Simulation summary

Compound	Symmetry	Case	Theory	Remark	Result	experiment
InAlS3	P63/mmc	+2% biaxial strain in the (10-10) plane	DFT-PBEsol	-	me* 0.14 mₑ	-
intermetallic TaCoNiGa	F-43m, no. 216	constrained to the TaCoNiAl lattice	DFT-PBEsol	-	electronic DOS in a window of about ±0.2 eV centered on the Fermi energy 0.979 states/eV per atom; mean Fermi velocity ⟨vF⟩ 2.145 10⁵ m/s; Hill-averaged shear modulus GH 19.88 GPa; modulus of elasticity (Hill average) 57.88 GPa; stiffness matrix element C11 238.3 GPa; stiffness matrix element C12 207.1 GPa	-
Ba4Zr3O10	I4/mmm	at 12 GPa	DFT (r2SCAN)	-	volume per atom 15 Å³/atom	-
cadmium mercury zinc telluride CdHg2ZnTe4	R3m, no. 160	constrained to the MgHg2ZnTe4 lattice	hybrid DFT (HSE06)	-	⟨dNN⟩ 2.760 Å; average Cd-site bond length (4 nearest neighbors) 2.810 Å	-
C28H16N2	C2/c, no. 15	at 1.5 GPa	RS-DDH	-	computed lowest direct bandgap 2.806 eV	-
NaMnSi2O6	C2/c, no. 15	ferromagnetic	hybrid DFT (HSE06)	-	highest spin magnetic moment among all atomic sites 3.303 μ_B	-
C10H16N2O2	P-1, no. 2	-	rVV10	without LO-TO splitting	highest-frequency Γ mode without LO–TO splitting 3321 cm^-1	-
rocksalt yttrium nitride	-	+1.6% equibiaxial strain in (110), other strain components zero	revM06	-	computed band gap 2.7 eV	unstrained YN (Fm-3m): band gap = 1.5 eV
barium aluminum oxide Ba2Al2O5	P4/mmm, no. 123	-	SevenNet-0 (machine-learned potential)	-	wavenumber of the lowest-lying optical phonon at the Brillouin zone centre (negative if imaginary) 98.88 cm^-1	-
Zr2MnPt9	P4/mmm	-	DFT (r2SCAN)	-	isotropic aggregate VS 2.358 km/s; elastic Debye temperature θD 312.9 K	-
Ni	Fm-3m	-	DFT (LDA)	-	volume per atom 10 Å³/atom	volume = 10.94 Å³/atom (diffraction)
palladium germanide Pd2Ge	P4/nmm, no. 129	under biaxial strain of -1.2% in the (001) plane	PET-MAD-S 1.6 (machine-learned potential)	-	volume per atom 15 Å³/atom	-
orthorhombic tridymite (silica)	C2221, no. 20	uniaxially strained by +1% along [100]	hybrid DFT (HSE06)	doubtful	hole effective mass (harmonic mean over directions) 2.234 mₑ	-
PuSn	Fm-3m	-	hybrid DFT (HSE06)	not the ground state	volume per atom 33 Å³/atom	-
intermetallic Zr2MnCu	Immm, no. 71	under biaxial strain of -1.5% in the (001) plane	DFT (r2SCAN)	-	computed band gap 0.0 eV	-
intermetallic Ti2FeCo	P4/mmm, no. 123	-	SCAN	-	net spin moment 0.2 μB per atom	-